Computed values

* fluorite-type CoSi$_2$ (space group No. 225): r2SCAN, at 300 K with vibrations volume at 300 K with vibrations by r2SCAN 12.64 Å³ per atom; vs experiment: volume 12.87 Å³/atom (diffraction)
* MgNb2O6 (space group Pbcn): r2SCAN, at 300 K with vibrations volume at 300 K with vibrations by r2SCAN 11.47 Å³ per atom; vs experiment: volume 11.31 Å³/atom (diffraction)
* β-TaON: r2SCAN, at 300 K with vibrations volume at 300 K with vibrations by r2SCAN 10.75 Å³ per atom; vs experiment: volume 10.66 Å³/atom (diffraction)
* orthorhombic Ca$_5$Ga$_6$O$_{14}$ (space group No. 36): r2SCAN, at 300 K with vibrations volume at 300 K with vibrations by r2SCAN 13.70 Å³ per atom
* distorted-rutile NbO$_2$ (space group No. 88): r2SCAN, at 300 K with vibrations volume at 300 K with vibrations by r2SCAN 11.82 Å³ per atom; vs experiment: volume 11.72 Å³/atom (diffraction)
* monoclinic Sc$_2$InS$_4$ (space group No. 12): r2SCAN, at 300 K with vibrations volume at 300 K with vibrations by r2SCAN 23.60 Å³ per atom
* gamma-Y2Si2O7 (space group P21/c): r2SCAN, at 300 K with vibrations volume at 300 K with vibrations by r2SCAN 12.97 Å³ per atom; vs experiment: Y2Si2O7 (C2/m): volume 12.91 Å³/atom (100 K, diffraction)
* orthorhombic Ti$_2$Zn$_3$Al$_3$ (space group No. 47): r2SCAN, at 300 K with vibrations volume at 300 K with vibrations by r2SCAN 15.09 Å³ per atom